{"formula": "MnFe2Co2", "sg": "Fmmm", "case": "-1% biaxial strain in the (001) plane", "xc": "MEAM (force field)", "strain energy [meV per atom]": 2.567, "mean in-plane stress σ_∥ (positive = tensile) [GPa]": -3.627}
{"formula": "Mg5 S6 Zn1", "sg": "#12", "xc": "r2SCAN meta-GGA", "remark": "doubtful", "directionally averaged hole effective mass (harmonic mean) [m_e]": 0.780}
{"formula": "Mn1 Ni2", "sg": "#164", "xc": "PET-OMat-S (machine-learned potential)", "atomic volume [Å^3/atom]": 10.8}
{"formula": "Se5 Te1", "sg": "#5", "case": "C2 ordered phase, 33% dissimilar pairs", "xc": "MS2", "remark": "doubtful: it includes the strain energy of another functional's geometry", "formation energy per atom [eV per atom]": 0.04}
{"formula": "L12 TiPd3", "sg": "Pm-3m", "case": "on the lattice of TiZn3", "xc": "rSCAN", "remark": "doubtful", "density of states N(E) averaged over approximately E_F ± 0.2 eV [states/eV per atom]": 0.328, "average band velocity magnitude at E_F [10⁵ m/s]": 2.579}
{"formula": "Ag2 C1 O3", "sg": "#15", "xc": "DFT (PBE)", "average Ag-site bond length (6 nearest neighbors) [Å]": 2.828}
{"formula": "Al1 Ga1 N2", "sg": "#187", "xc": "GW (G0W0 from PBE)", "calculated min. direct gap [eV]": 3.067}
{"formula": "Hf3 S3 Se1 Te2", "sg": "#157", "case": "ε = +2% along [11-20], all other strain components zero", "xc": "PBE+D3(BJ)", "remark": "doubtful", "density of states N(E) averaged over approximately E_F ± 0.2 eV [states/eV per atom]": 0.066}
{"formula": "TiHfO4", "sg": "F-43m", "case": "-0.5% biaxial strain in the (001) plane", "xc": "DFT (PBEsol)", "strain energy [meV per atom]": 0.242, "mean in-plane stress σ_∥ (positive = tensile) [GPa]": -0.290}
{"formula": "vacancy-ordered double perovskite K2PtBr6", "xc": "DFT (PBEsol)", "atomic volume [Å^3/atom]": 29.9, "measured": "volume 30.80 Å³/atom (diffraction)"}
{"formula": "Cd2PI", "sg": "R3m", "xc": "PBE+D3(BJ)", "remark": "doubtful: the gap is so narrow that the bands may be crossed or inverted", "calculated min. direct gap [eV]": 0.133}
{"formula": "Li1 Na1 Ni2 O4", "sg": "#12", "case": "(001) biaxial strain, ε = -1%", "xc": "DFT (PBE)", "largest local magnetic moment (spin contribution) [Bohr magnetons]": 0.709, "strain energy [meV per atom]": 1.498, "mean in-plane stress σ_∥ (positive = tensile) [GPa]": -2.463}